Simulation summary

Rb3YBr6 (space group R-3) was studied in LDA, where its V/N equals 37.1 Å³ per atom.

Within SevenNet-l3i5 (machine-learned potential), Ge2Sn4Se5Te (space group P3m1) (-1% biaxial strain in the (11-20) plane) is found to have a strain energy of 1.070 meV/atom and a mean biaxial stress (tension positive) of -0.634 GPa.

Within OFR2, Ba2ScHfO6 (space group Fm-3m) is found to have a formation energy per atom of -3.24 eV/atom.

Within B1WC, antiperovskite Ca3SnO (space group Pm-3m) is found to have a calculated electronic band gap of 0.58 eV.

Experiment gives CuS (P63/mmc) a volume of 17.04 Å³/atom (diffraction). Within r²SCAN, CuS (copper monosulfide) (space group P63mc) is found to have a V/N of 17.2 Å³ per atom.

TaNbRu (space group I4mm) was studied in mBEEF, where its electronic density of states near the Fermi level (within about 0.2 eV) equals 0.823 states/eV per atom and its average band velocity magnitude at E_F equals 4.180 10⁵ m/s.

Mn3Co (space group Pm-3m) was studied in PET-OMat-S (machine-learned potential), where its formation energy per atom equals -0.08 eV/atom.

Cs2AgCl7 (space group I4/mmm) was studied in LDA, where its calculated E_g^dir equals 0.590 eV.

HfCuIn (space group P63mc) was studied in GGA-PBEsol, where its B_0 equals 118 GPa.

InAl3P2Sb2 (space group Cm) was studied in HSE, where its V/N equals 25.8 Å³ per atom.

Within HSE, Pb3Sn2Se5 (space group R-3m) is found to have a calculated E_g^dir of 0.283 eV.

In experiments on Sn4SSe3 (alloy, Pnma), the band gap is 0.99 eV (77 K). Within vdW-DF3-opt2, Sn4SSe3 (space group Pmmm) is found to have a calculated electronic band gap of 0.00 eV.